Relaxed structures from a DFT study of Er on Zn's site in ZnTe (F-43m)

They can include metastable forms and reference structures, such as a clean host or a free molecule. Learned potentials proposed many of the starting structures, and made any amorphous part.

A periodic cell (ErTe27Zn26, charge +1), relaxed in r2SCAN+rVV10:
54
Lattice="9.1221 0 -9.1221 0 9.1221 -9.1221 9.1221 9.1221 0" pbc="T T T"
Te 13.671 13.666 -16.711
Te 10.724 10.746 -16.643
Te 16.547 16.565 -16.542
Te 10.646 7.61 -13.67
Te 7.603 10.649 -13.664
Te 13.682 10.661 -13.684
Te 10.657 13.666 -13.696
Te 16.712 13.67 -13.671
Te 13.682 16.719 -13.684
Zn 6.089 6.097 -12.152
Zn 12.155 12.159 -12.15
Zn 9.121 9.127 -12.15
Te 10.829 16.566 -10.816
Te 16.622 10.769 -10.739
Te 13.692 13.671 -10.652
Te 10.645 4.583 -10.644
Te 7.6 7.603 -10.64
Te 13.675 7.605 -10.644
Te 10.64 10.639 -10.639
Te 4.58 10.65 -10.637
Te 7.61 13.68 -10.637
Zn 6.038 3.095 -9.071
Zn 3.111 6.03 -9.073
Zn 9.121 6.1 -9.121
Zn 6.093 9.129 -9.12
Zn 12.153 9.126 -9.121
Zn 9.125 12.158 -9.119
Er 9.104 18.116 -9.14
Te 7.597 4.582 -7.598
Te 4.573 7.609 -7.595
Te 10.641 7.602 -7.604
Te 7.605 10.64 -7.603
Te 13.663 10.647 -7.604
Te 10.638 13.68 -7.603
Zn 3.042 3.058 -6.078
Zn 6.075 6.088 -6.07
Zn 12.156 6.096 -6.09
Zn 9.124 9.126 -6.091
Zn 6.094 12.161 -6.089
Zn 6.019 0.072 -6.017
Zn 9.078 3.09 -6.043
Zn 0.045 6.031 -6.008
Zn 3.078 9.111 -6.043
Te 4.561 4.561 -4.56
Te 7.602 7.606 -4.568
Te 10.64 10.647 -4.578
Zn 3.108 0.072 -3.102
Zn 0.049 3.095 -3.08
Zn 9.09 6.03 -3.105
Zn 6.043 9.105 -3.08
Zn 6.082 3.06 -3.039
Zn 3.05 6.088 -3.046
Zn 3.076 3.09 -0.042
Zn 6.017 6.028 -0.038

A periodic cell (ErTe27Zn26, charge -1), relaxed in r2SCAN+rVV10 with forces of up to 0.14 eV/Å left:
54
Lattice="9.1221 0 -9.1221 0 9.1221 -9.1221 9.1221 9.1221 0" pbc="T T T"
Zn 15.08 15.081 -18.236
Er 9.302 9.328 -18.112
Te 13.526 13.52 -16.939
Te 16.631 16.576 -16.725
Te 10.863 10.965 -16.396
Zn 15.132 12.3 -15.315
Zn 12.267 15.116 -15.334
Zn 9.13 6.069 -15.18
Zn 6.116 9.116 -15.219
Zn 12.193 9.175 -15.087
Zn 9.096 12.247 -15.033
Te 13.742 16.651 -13.78
Te 10.642 7.603 -13.682
Te 7.604 10.626 -13.663
Te 13.75 10.713 -13.652
Te 16.727 13.666 -13.711
Te 10.683 13.778 -13.639
Zn 6.145 6.109 -12.185
Zn 3.22 9.094 -12.237
Zn 12.186 12.212 -12.16
Zn 9.196 3.167 -12.124
Zn 12.169 6.131 -12.147
Zn 9.143 9.132 -12.136
Zn 15.213 9.185 -12.142
Zn 9.147 15.239 -12.129
Te 4.652 10.645 -10.693
Te 16.6 10.853 -10.677
Te 10.816 16.66 -10.721
Te 10.733 4.627 -10.593
Te 7.631 7.597 -10.62
Te 13.715 7.637 -10.641
Te 10.669 10.665 -10.642
Te 7.625 13.7 -10.649
Te 13.709 13.735 -10.638
Zn 3.101 6.08 -9.075
Zn 9.17 6.099 -9.109
Zn 12.175 9.137 -9.116
Zn 6.106 9.154 -9.133
Zn 9.132 12.182 -9.12
Zn 6.028 3.16 -9.037
Te 10.667 7.624 -7.572
Te 4.564 7.666 -7.568
Te 7.613 10.671 -7.591
Te 13.693 10.657 -7.581
Te 10.669 13.685 -7.589
Te 7.625 4.611 -7.538
Zn 6.104 6.164 -6.054
Zn 9.156 9.185 -6.066
Zn 3.065 3.062 -6.042
Te 4.588 4.607 -4.557
Te 7.638 7.66 -4.519
Te 10.691 10.655 -4.521
Zn 6.111 3.065 -3.058
Zn 1.99 1.893 -1.132

A periodic cell (ErTe27Zn26, charge -3), relaxed in r2SCAN+rVV10 with forces of up to 0.13 eV/Å left:
54
Lattice="9.1221 0 -9.1221 0 9.1221 -9.1221 9.1221 9.1221 0" pbc="T T T"
Te 10.726 10.753 -16.722
Te 13.67 13.693 -16.701
Te 16.615 16.712 -16.687
Zn 18.183 15.259 -15.261
Zn 12.198 9.275 -15.178
Zn 15.089 12.124 -15.113
Te 16.702 13.748 -13.764
Te 10.601 7.658 -13.75
Te 7.554 10.681 -13.744
Te 10.641 13.617 -13.715
Te 13.647 16.661 -13.659
Te 13.742 10.527 -13.59
Zn 12.108 6.149 -12.188
Zn 9.096 9.19 -12.204
Zn 12.301 12.215 -12.204
Zn 15.11 15.102 -12.101
Te 16.296 11.043 -11.118
Te 10.607 4.582 -10.692
Te 7.562 7.626 -10.708
Te 13.565 7.635 -10.65
Te 4.538 10.676 -10.691
Te 10.615 10.703 -10.686
Te 7.558 13.749 -10.691
Te 10.721 16.604 -10.732
Te 13.78 13.554 -10.51
Er 17.962 9.445 -9.489
Zn 9.051 6.095 -9.154
Zn 9.075 12.213 -9.173
Zn 12.241 15.132 -9.223
Zn 12.184 3.13 -9.148
Zn 15.114 6.148 -9.134
Zn 6.051 9.138 -9.145
Zn 12.08 9.148 -9.132
Zn 7.024 1.94 -8.2
Te 7.468 4.603 -7.715
Te 4.48 7.649 -7.645
Te 10.58 7.591 -7.634
Te 13.544 10.633 -7.559
Te 7.549 10.691 -7.634
Te 10.601 13.722 -7.639
Zn 9.05 3.142 -6.215
Zn 6.051 6.133 -6.165
Zn 12.095 6.076 -6.087
Zn 9.068 9.137 -6.139
Zn 15.098 9.106 -6.074
Zn 12.085 12.191 -6.087
Te 7.564 7.606 -4.676
Te 4.508 4.611 -4.6
Te 10.606 10.63 -4.585
Zn 9.114 6.113 -3.185
Zn 6.064 3.094 -3.088
Zn 12.155 9.101 -3.073
Zn 9.1 12.213 -3.128
Zn 7.096 8.139 -2.042

A periodic cell (ErTe27Zn26, charge -2, atomic moments summing to 0.6 μB), relaxed in r2SCAN+rVV10 with forces of up to 0.14 eV/Å left:
54
Lattice="9.1221 0 -9.1221 0 9.1221 -9.1221 9.1221 9.1221 0" pbc="T T T"
Te 10.648 10.71 -16.717
Te 13.646 13.668 -16.69
Te 16.553 16.753 -16.682
Zn 18.181 15.297 -15.297
Zn 12.142 9.194 -15.226
Zn 12.133 15.195 -15.175
Zn 15.081 12.093 -15.135
Te 16.693 13.763 -13.819
Te 10.584 7.634 -13.739
Te 13.693 10.471 -13.671
Te 7.575 10.682 -13.687
Te 10.709 13.628 -13.631
Te 13.659 16.671 -13.604
Zn 12.11 6.134 -12.195
Zn 9.11 9.165 -12.169
Zn 12.319 12.105 -12.185
Zn 3.036 9.125 -12.149
Zn 15.179 15.094 -12.099
Te 16.326 10.924 -11.408
Te 10.617 4.585 -10.67
Te 7.579 7.605 -10.664
Te 13.562 7.634 -10.67
Te 4.55 10.678 -10.652
Te 7.56 13.757 -10.653
Te 10.689 16.683 -10.657
Te 10.63 10.673 -10.648
Te 13.8 13.522 -10.505
Er 17.821 9.512 -9.463
Zn 9.081 12.204 -9.158
Zn 12.234 15.134 -9.209
Zn 12.148 3.096 -9.124
Zn 9.093 6.1 -9.119
Zn 15.06 6.137 -9.118
Zn 6.067 9.137 -9.121
Zn 12.112 9.13 -9.099
Zn 6.465 2.58 -8.977
Te 7.598 4.55 -7.615
Te 4.51 7.61 -7.645
Te 10.62 7.588 -7.592
Te 7.574 10.674 -7.614
Te 10.605 13.729 -7.642
Te 13.614 10.621 -7.545
Zn 9.146 3.114 -6.062
Zn 6.058 6.097 -6.149
Zn 9.097 9.139 -6.104
Zn 12.108 12.198 -6.108
Zn 5.985 0.002 -5.984
Te 7.604 7.556 -4.675
Te 4.518 4.597 -4.592
Te 10.646 10.642 -4.585
Zn 0.037 3.181 -3.184
Zn 6.063 3.109 -3.054
Zn 9.154 6.119 -3.122
Zn 7.134 7.984 -2.012

A periodic cell (ErTe27Zn26, atomic moments summing to 0.5 μB), relaxed in r2SCAN+rVV10:
54
Lattice="9.1221 0 -9.1221 0 9.1221 -9.1221 9.1221 9.1221 0" pbc="T T T"
Te 13.661 13.675 -16.709
Te 16.645 16.583 -16.685
Te 10.813 10.827 -16.537
Zn 15.193 18.188 -15.214
Te 10.638 7.595 -13.683
Te 7.58 10.612 -13.702
Te 13.691 10.65 -13.673
Te 10.641 13.69 -13.677
Te 16.723 13.695 -13.699
Te 13.681 16.722 -13.685
Zn 6.091 6.094 -12.168
Zn 12.172 6.099 -12.162
Zn 9.118 9.135 -12.166
Zn 12.156 12.17 -12.159
Zn 12.169 18.191 -12.158
Te 16.572 10.84 -10.808
Te 4.56 10.619 -10.66
Te 7.587 13.646 -10.655
Te 13.685 13.689 -10.656
Te 10.7 16.596 -10.693
Te 10.652 4.579 -10.64
Te 7.604 7.603 -10.645
Te 13.681 7.6 -10.628
Te 10.641 10.638 -10.646
Er 9.124 0.118 -9.11
Zn 6.022 3.094 -9.073
Zn 3.07 6.029 -9.097
Zn 9.125 6.103 -9.118
Zn 6.088 9.134 -9.126
Zn 12.159 9.139 -9.113
Zn 9.121 12.164 -9.123
Zn 6.035 15.124 -9.148
Te 7.597 4.579 -7.597
Te 4.569 7.594 -7.611
Te 10.64 7.609 -7.596
Te 7.601 10.64 -7.599
Te 13.687 10.63 -7.588
Te 10.652 13.652 -7.597
Zn 3.057 3.028 -6.06
Zn 0.033 6.045 -6.073
Zn 6.083 6.099 -6.072
Zn 12.151 6.09 -6.076
Zn 9.129 9.144 -6.074
Zn 6.083 12.169 -6.086
Zn 9.063 3.091 -6.015
Zn 3.103 9.083 -6.026
Te 4.564 4.563 -4.558
Te 7.612 7.603 -4.557
Te 10.663 10.625 -4.545
Zn 6.07 3.012 -3.064
Zn 0.062 3.109 -3.108
Zn 9.089 6.033 -3.054
Zn 6.046 9.089 -3.068
Zn 3.094 3.068 -0.052

A periodic cell (ErTe27Zn26, atomic moments summing to 0.6 μB), relaxed in r2SCAN+rVV10 with forces of up to 0.11 eV/Å left:
54
Lattice="9.1221 0 -9.1221 0 9.1221 -9.1221 9.1221 9.1221 0" pbc="T T T"
Zn 15.082 15.089 -18.185
Te 13.466 13.486 -16.957
Te 16.641 16.651 -16.712
Te 10.777 10.818 -16.314
Zn 15.108 12.271 -15.342
Zn 12.235 15.112 -15.339
Zn 9.146 6.11 -15.196
Zn 12.274 9.079 -15.045
Te 16.682 13.704 -13.779
Te 13.727 16.664 -13.807
Te 13.754 10.702 -13.654
Te 10.686 13.745 -13.652
Te 10.654 7.589 -13.637
Te 7.586 10.649 -13.622
Zn 9.136 3.178 -12.256
Zn 6.115 6.114 -12.196
Zn 15.21 9.145 -12.15
Zn 12.177 12.183 -12.155
Zn 12.208 6.106 -12.127
Zn 9.144 9.141 -12.132
Zn 6.103 12.216 -12.127
Te 10.875 16.631 -10.801
Te 10.63 4.606 -10.657
Te 4.61 10.603 -10.702
Te 16.66 10.83 -10.728
Te 13.723 13.702 -10.652
Te 7.612 7.602 -10.64
Te 13.719 7.623 -10.615
Te 10.665 10.661 -10.633
Te 7.622 13.724 -10.614
Zn 6.062 3.124 -9.062
Zn 3.128 6.058 -9.083
Zn 9.138 6.117 -9.106
Zn 6.111 9.144 -9.124
Zn 12.176 9.141 -9.114
Er 0.222 9.257 -9.109
Zn 9.137 12.182 -9.121
Te 7.619 4.603 -7.561
Te 4.59 7.632 -7.579
Te 10.662 7.616 -7.592
Te 7.604 10.672 -7.606
Te 13.691 10.67 -7.593
Te 10.663 13.707 -7.604
Zn 6.104 0.046 -6.08
Zn 3.059 3.082 -6.064
Zn 9.146 9.172 -6.094
Zn 6.107 6.133 -6.046
Zn 9.039 3.162 -5.9
Te 10.662 10.672 -4.56
Te 4.588 4.589 -4.546
Te 7.639 7.647 -4.54
Zn 3.188 0.014 -3.197
Zn 9.127 6.091 -3.04
Zn 2.333 2.304 -0.578

A periodic cell (ErTe27Zn26, charge -1), relaxed in r2SCAN+rVV10 with forces of up to 0.15 eV/Å left:
54
Lattice="9.1221 0 -9.1221 0 9.1221 -9.1221 9.1221 9.1221 0" pbc="T T T"
Zn 12.026 12.016 -18.196
Zn 15.026 15.125 -17.995
Te 10.523 10.391 -16.848
Te 13.593 13.512 -16.669
Te 16.69 16.706 -16.708
Zn 9.174 12.02 -15.348
Zn 9.138 6.142 -15.179
Zn 12.139 9.215 -15.233
Zn 12.184 15.175 -15.185
Te 10.699 13.515 -13.778
Te 7.603 10.656 -13.675
Te 13.671 10.703 -13.695
Te 16.743 13.715 -13.678
Te 13.684 16.719 -13.689
Te 10.684 7.629 -13.649
Zn 9.379 15.126 -12.342
Zn 6.091 6.108 -12.158
Zn 9.131 9.144 -12.16
Zn 9.106 3.076 -12.148
Zn 12.179 6.104 -12.109
Zn 15.258 9.488 -12.1
Zn 12.199 12.173 -12.118
Te 10.671 16.709 -10.682
Te 10.678 4.56 -10.631
Te 7.624 7.602 -10.628
Te 4.581 10.66 -10.647
Te 10.649 10.654 -10.613
Te 13.689 13.718 -10.628
Te 7.633 13.789 -10.618
Te 13.631 7.544 -10.479
Te 17.099 10.852 -10.267
Zn 6.095 3.078 -9.142
Zn 3.07 6.145 -9.105
Zn 9.137 6.058 -9.112
Zn 6.095 9.144 -9.121
Zn 9.152 12.226 -9.095
Zn 12.161 9.158 -9.043
Te 7.616 4.565 -7.571
Te 4.606 7.632 -7.562
Te 10.666 7.574 -7.586
Te 7.638 10.651 -7.596
Te 13.689 10.694 -7.581
Te 10.667 13.739 -7.58
Zn 6.074 0.01 -6.081
Zn 3.073 3.107 -6.055
Zn 6.142 6.107 -6.064
Zn 9.215 9.159 -6.089
Zn 6.133 12.17 -6.046
Te 7.777 7.55 -4.613
Te 10.67 10.698 -4.557
Te 4.591 4.622 -4.535
Zn 3.054 0.014 -3.055
Zn 6.109 3.105 -3.022
Er 7.642 7.913 -1.484

A periodic cell (ErTe27Zn26, charge -2, atomic moments summing to 0.6 μB), relaxed in r2SCAN+rVV10:
54
Lattice="9.1221 0 -9.1221 0 9.1221 -9.1221 9.1221 9.1221 0" pbc="T T T"
Er 9.101 9.228 -17.885
Te 13.672 13.717 -16.663
Te 11.069 10.819 -16.515
Te 16.631 16.417 -16.452
Zn 15.175 12.171 -15.172
Zn 12.058 15.136 -14.996
Te 10.373 13.501 -13.85
Te 13.669 16.793 -13.842
Te 10.629 7.584 -13.618
Te 7.371 10.489 -13.6
Te 13.703 10.649 -13.577
Te 16.681 13.635 -13.586
Zn 11.987 12.224 -12.256
Zn 15.059 15.307 -12.253
Zn 9.013 9.147 -12.153
Zn 9.146 15.092 -12.23
Zn 12.203 18.146 -12.225
Zn 12.169 6.098 -12.094
Zn 15.22 9.129 -12.1
Zn 6.105 12.112 -12.091
Zn 18.224 12.137 -12.139
Te 13.531 13.752 -10.758
Te 10.597 10.611 -10.653
Te 10.598 16.683 -10.723
Te 10.628 4.553 -10.611
Te 7.546 7.543 -10.632
Te 13.705 7.598 -10.566
Te 4.527 10.592 -10.639
Te 16.622 10.757 -10.632
Te 7.599 13.667 -10.613
Zn 15.005 12.306 -9.189
Zn 9.072 6.077 -9.085
Zn 6.059 9.102 -9.114
Zn 12.108 9.114 -9.104
Zn 9.11 12.14 -9.104
Zn 6.094 15.161 -9.071
Zn 12.093 15.222 -9.138
Te 7.507 4.561 -7.622
Te 4.549 7.541 -7.584
Te 10.622 7.557 -7.572
Te 7.569 10.624 -7.578
Te 13.574 10.695 -7.638
Te 10.659 13.632 -7.575
Zn 6.871 0.76 -7.282
Zn 8.587 2.325 -6.658
Zn 9.121 9.115 -6.072
Zn 3.044 3.05 -6.003
Zn 6.078 6.065 -6.033
Zn 0.059 5.918 -5.944
Zn 3.153 9.032 -5.94
Te 4.566 4.552 -4.479
Te 7.59 7.6 -4.526
Te 10.627 10.629 -4.53
Zn 3.173 3.125 -0.056

A periodic cell (ErTe27Zn26, charge -2, atomic moments summing to 0.5 μB), relaxed in r2SCAN+rVV10 with forces of up to 0.15 eV/Å left:
54
Lattice="9.1221 0 -9.1221 0 9.1221 -9.1221 9.1221 9.1221 0" pbc="T T T"
Zn 15.256 15.198 -18.182
Er 9.492 9.527 -17.871
Te 13.733 13.671 -16.734
Te 16.725 16.704 -16.673
Te 11.159 10.994 -16.172
Zn 9.11 12.186 -15.161
Zn 12.178 15.139 -15.202
Zn 15.19 18.209 -15.212
Zn 9.102 6.101 -15.099
Zn 15.111 12.067 -15.113
Te 13.644 10.433 -13.737
Te 7.594 10.623 -13.679
Te 16.68 13.63 -13.685
Te 13.689 16.699 -13.692
Te 10.653 7.564 -13.573
Te 10.66 13.693 -13.61
Zn 12.273 12.061 -12.257
Zn 9.111 3.068 -12.162
Zn 6.098 6.064 -12.159
Zn 15.198 9.152 -12.179
Zn 12.168 18.206 -12.188
Zn 12.191 6.086 -12.106
Zn 9.134 9.122 -12.144
Zn 6.106 12.14 -12.142
Zn 9.193 15.217 -12.1
Te 4.572 10.62 -10.66
Te 16.689 10.673 -10.684
Te 13.695 13.635 -10.691
Te 10.649 4.543 -10.624
Te 7.61 7.592 -10.638
Te 13.736 7.59 -10.596
Te 10.664 10.655 -10.638
Te 7.628 13.681 -10.627
Te 10.713 16.715 -10.638
Zn 6.09 3.069 -9.14
Zn 3.156 6.102 -9.148
Zn 9.138 6.088 -9.112
Zn 6.106 9.126 -9.117
Zn 12.181 9.13 -9.125
Zn 3.042 12.137 -9.141
Zn 9.165 12.193 -9.091
Te 7.625 4.545 -7.595
Te 4.674 7.573 -7.593
Te 10.667 7.592 -7.584
Te 7.617 10.658 -7.59
Te 13.691 10.66 -7.594
Te 10.668 13.741 -7.585
Zn 2 8.024 -7.122
Zn 3.051 3.087 -6.077
Zn 6.138 6.09 -6.056
Zn 9.128 9.132 -6.07
Te 10.659 10.66 -4.559
Te 4.592 4.566 -4.534
Te 7.658 7.589 -4.515

A periodic cell (ErTe27Zn26, charge -1), relaxed in r2SCAN+rVV10 with forces of up to 0.11 eV/Å left:
54
Lattice="9.1221 0 -9.1221 0 9.1221 -9.1221 9.1221 9.1221 0" pbc="T T T"
Er 9.085 9.158 -17.884
Te 13.659 13.706 -16.664
Te 11.032 10.766 -16.559
Te 16.519 16.427 -16.451
Zn 15.192 12.166 -15.187
Zn 12.071 15.149 -15.007
Te 10.387 13.466 -13.909
Te 13.671 16.812 -13.829
Te 10.622 7.595 -13.634
Te 13.706 10.666 -13.586
Te 16.682 13.66 -13.606
Te 7.421 10.521 -13.532
Zn 11.982 12.221 -12.257
Zn 9.123 15.044 -12.284
Zn 9.128 3.047 -12.16
Zn 15.053 15.309 -12.245
Zn 12.176 18.131 -12.208
Zn 12.162 6.09 -12.127
Zn 9.059 9.123 -12.113
Zn 15.226 9.13 -12.115
Zn 6.041 12.129 -12.08
Te 13.527 13.748 -10.76
Te 10.555 16.637 -10.743
Te 10.629 4.568 -10.616
Te 7.546 7.547 -10.64
Te 13.693 7.593 -10.602
Te 4.51 10.577 -10.634
Te 10.625 10.616 -10.63
Te 16.64 10.768 -10.625
Te 7.593 13.649 -10.63
Zn 14.997 12.309 -9.188
Zn 9.084 6.101 -9.091
Zn 6.065 9.1 -9.113
Zn 12.141 9.109 -9.091
Zn 9.1 12.129 -9.103
Zn 6.053 15.122 -9.131
Zn 12.086 15.216 -9.136
Te 7.509 4.572 -7.648
Te 4.546 7.545 -7.593
Te 10.639 7.562 -7.568
Te 7.572 10.612 -7.579
Te 13.632 10.683 -7.622
Te 10.643 13.632 -7.58
Zn 6.939 0.811 -6.997
Zn 8.667 2.462 -6.578
Zn 9.119 9.105 -6.074
Zn 3.039 3.029 -6.024
Zn 0.05 5.959 -5.975
Zn 6.073 6.068 -6.047
Zn 3.181 9.037 -5.931
Te 4.554 4.548 -4.508
Te 7.588 7.591 -4.535
Te 10.626 10.614 -4.529
Zn 3.163 3.129 -0.061

A periodic cell (ErTe27Zn26, charge -1), relaxed in r2SCAN+rVV10 with forces of up to 0.14 eV/Å left:
54
Lattice="9.1221 0 -9.1221 0 9.1221 -9.1221 9.1221 9.1221 0" pbc="T T T"
Te 10.689 10.653 -16.678
Te 13.642 13.618 -16.692
Te 16.514 16.62 -16.585
Zn 9.102 6.104 -15.181
Zn 12.243 9.212 -15.126
Zn 15.09 12.074 -15.122
Te 10.622 7.63 -13.715
Te 7.584 10.667 -13.696
Te 10.679 13.616 -13.726
Te 16.684 13.698 -13.739
Te 13.65 16.729 -13.705
Te 13.807 10.469 -13.556
Zn 12.245 12.076 -12.272
Zn 9.099 3.128 -12.194
Zn 12.115 6.101 -12.179
Zn 9.117 9.144 -12.173
Zn 15.182 15.203 -12.181
Te 16.425 10.881 -10.936
Te 10.77 16.624 -10.834
Te 10.62 4.566 -10.652
Te 7.578 7.61 -10.67
Te 13.574 7.602 -10.66
Te 4.552 10.668 -10.66
Te 10.624 10.677 -10.67
Te 7.576 13.723 -10.672
Te 13.625 13.699 -10.676
Er 18.009 9.129 -9.327
Zn 9.086 12.19 -9.16
Zn 6.049 3.13 -9.14
Zn 12.137 3.062 -9.13
Zn 3.063 6.105 -9.138
Zn 9.107 6.106 -9.14
Zn 15.054 6.065 -9.145
Zn 6.078 9.144 -9.128
Zn 12.123 9.145 -9.143
Te 7.594 4.568 -7.623
Te 4.537 7.628 -7.619
Te 10.624 7.617 -7.622
Te 7.577 10.677 -7.617
Te 13.645 10.684 -7.629
Te 10.601 13.733 -7.642
Zn 9.115 3.063 -6.107
Zn 6.077 6.106 -6.121
Zn 12.132 6.075 -6.115
Zn 9.111 9.147 -6.118
Zn 12.13 12.223 -6.113
Zn 5.994 0.074 -6.041
Te 7.595 7.607 -4.663
Te 4.539 4.591 -4.587
Te 10.618 10.685 -4.591
Zn 9.111 6.064 -3.193
Zn 3.072 0.072 -3.113
Zn 6.067 3.088 -3.057
Zn 7.139 7.923 -1.977

A periodic cell (ErTe27Zn26, charge -2, atomic moments summing to 0.6 μB), relaxed in r2SCAN+rVV10 with forces of up to 0.14 eV/Å left:
54
Lattice="9.1221 0 -9.1221 0 9.1221 -9.1221 9.1221 9.1221 0" pbc="T T T"
Te 10.646 10.707 -16.711
Te 13.644 13.666 -16.696
Te 16.545 16.75 -16.68
Zn 18.181 15.299 -15.299
Zn 12.151 9.201 -15.216
Zn 15.083 12.097 -15.133
Te 16.695 13.763 -13.817
Te 10.583 7.636 -13.741
Te 13.705 10.473 -13.663
Te 7.573 10.682 -13.692
Te 10.719 13.622 -13.629
Te 13.651 16.667 -13.605
Zn 12.103 6.132 -12.192
Zn 9.108 9.167 -12.171
Zn 12.331 12.108 -12.172
Zn 15.176 15.095 -12.099
Te 16.332 10.923 -11.389
Te 10.611 4.584 -10.665
Te 7.577 7.608 -10.665
Te 13.559 7.633 -10.671
Te 4.546 10.679 -10.656
Te 7.557 13.757 -10.659
Te 10.689 16.677 -10.673
Te 10.629 10.672 -10.646
Te 13.808 13.528 -10.499
Er 17.827 9.493 -9.457
Zn 9.078 12.206 -9.16
Zn 12.237 15.137 -9.22
Zn 12.142 3.092 -9.122
Zn 9.088 6.103 -9.12
Zn 15.058 6.135 -9.123
Zn 6.061 9.137 -9.123
Zn 12.111 9.13 -9.099
Zn 6.518 2.545 -8.932
Te 7.601 4.556 -7.607
Te 4.507 7.612 -7.643
Te 10.618 7.59 -7.595
Te 7.567 10.679 -7.62
Te 10.603 13.735 -7.649
Te 13.615 10.624 -7.547
Zn 9.147 3.117 -6.059
Zn 6.057 6.102 -6.149
Zn 12.13 6.07 -6.059
Zn 9.091 9.143 -6.114
Zn 12.11 12.207 -6.116
Zn 15.1 9.122 -5.982
Te 7.602 7.564 -4.676
Te 4.516 4.602 -4.595
Te 10.641 10.649 -4.594
Zn 0.034 3.18 -3.18
Zn 6.06 3.109 -3.06
Zn 9.152 6.111 -3.138
Zn 3.029 0.009 -3.037
Zn 7.134 7.978 -2.012

A periodic cell (ErTe27Zn26, atomic moments summing to 0.6 μB), relaxed in r2SCAN+rVV10:
54
Lattice="9.1221 0 -9.1221 0 9.1221 -9.1221 9.1221 9.1221 0" pbc="T T T"
Er 17.973 18.072 -18.067
Te 13.588 13.616 -16.695
Te 10.645 10.713 -16.618
Te 16.433 16.304 -16.435
Zn 12.149 9.095 -15.174
Zn 9.088 12.228 -15.1
Zn 12.221 15.284 -15.118
Te 13.796 16.876 -13.822
Te 10.616 7.557 -13.674
Te 13.629 10.643 -13.682
Te 10.653 13.726 -13.673
Te 7.605 10.661 -13.624
Te 16.677 13.614 -13.623
Zn 15.106 15.286 -12.252
Zn 12.23 18.174 -12.254
Zn 15.125 9.099 -12.2
Zn 12.135 6.051 -12.143
Zn 9.103 9.086 -12.147
Zn 12.116 12.169 -12.148
Te 7.567 7.561 -10.652
Te 16.552 10.744 -10.709
Te 7.584 13.627 -10.658
Te 13.636 13.735 -10.695
Te 10.693 16.662 -10.716
Te 10.606 4.534 -10.623
Te 13.659 7.561 -10.63
Te 4.513 10.597 -10.641
Te 10.627 10.608 -10.643
Zn 5.967 15.038 -9.171
Zn 9.086 6.077 -9.102
Zn 6.064 9.102 -9.136
Zn 12.136 9.09 -9.111
Zn 9.098 12.12 -9.117
Zn 15.063 12.251 -9.112
Zn 12.148 15.173 -9.102
Te 7.569 4.538 -7.587
Te 4.53 7.586 -7.598
Te 10.629 7.565 -7.587
Te 7.571 10.608 -7.599
Te 13.614 10.663 -7.621
Te 10.64 13.618 -7.605
Zn 6.839 0.679 -6.855
Zn 6.053 6.067 -6.081
Zn 9.111 9.107 -6.09
Zn 6.06 12.148 -6.087
Zn 12.129 12.13 -6.037
Zn 9.171 15.031 -5.981
Te 4.529 4.542 -4.553
Te 7.567 7.59 -4.561
Te 10.615 10.595 -4.536
Zn 9.077 6.056 -3.054
Zn 6.017 3.016 -3.024
Zn 9.121 12.142 -3.042
Zn 3.018 3.011 -0.013
